Calculated properties

Experiment gives ZnTe (F-43m) a volume of 28.22 Å³/atom (diffraction). According to r²SCAN, zinc telluride has a volume per atom of 28 Å³/atom.

According to GGA-PBEsol, Ti₂NbVSe₈ (Pmmm) has a volume per atom of 22 Å³/atom.

At the GGA-PBEsol level, ScCu3Se3 (R-3) (+3% biaxial strain in the (0001) plane) shows a volume per atom of 19 Å³/atom.

According to CHGNet 0.3.0 (machine-learned potential), TaVO₄ (Cmmm) (remark: not the ground state) has a volume per atom of 12 Å³/atom.

According to PBE+D3(BJ), TaWSe4 (C2/m) has a volume per atom of 21 Å³/atom.

At the GGA-PBE level, Ru₂Al₉ (P2₁/c) (under 3 GPa) shows a volume per atom of 16 Å³/atom.

At the GGA-PBE level, GaIn₂AsSb₂ (P3m1) shows a volume per atom of 32 Å³/atom.

At the GFN1-xTB (tight binding) level, GaAl₄As₅ (R3m) (+3.6% (0001) biaxial strain) shows a volume per atom of 23 Å³/atom.

Experimentally, unstrained CaMg2Sb2 (P-3m1) has a volume of 28.51 Å³/atom (diffraction). At the GGA-PBEsol level, CaMg₂Sb₂ (P3̄m1) (-1.5% (0001) biaxial strain) shows a volume per atom of 27 Å³/atom.

In experiments on unstrained MnTe (Fm-3m), the volume is 26.73 Å³/atom (diffraction). At the GGA-PBE level, MnTe (P63/mmc) (-1% biaxial strain in the (0001) plane) shows a volume per atom of 24 Å³/atom.

In experiments on TiS (R-3m), the volume is 14.86 Å³/atom (diffraction). At the GGA-PBEsol level, TiS (P-6m2) shows a volume per atom of 14 Å³/atom.

According to LAK, Ge₂ZrHfO₆ (Pmm2) has a volume per atom of 14 Å³/atom.

According to GGA-PBE, IrCuAl₃ (P3m1) (-1.2% (101̄0) biaxial strain) has a volume per atom of 15 Å³/atom.

At the r²SCAN level, Ag₃In₃SnSb (Pm) (-1.2% (010) biaxial strain) shows a volume per atom of 24 Å³/atom.

According to MACE-MPA-0 (machine-learned potential), TiTa3Co8 (P3m1) (-0.75% uniaxial strain along [0001]) has a volume per atom of 13 Å³/atom.

At the GGA-PBEsol level, HfTa₂ (Fd3̄m) shows a volume per atom of 19 Å³/atom.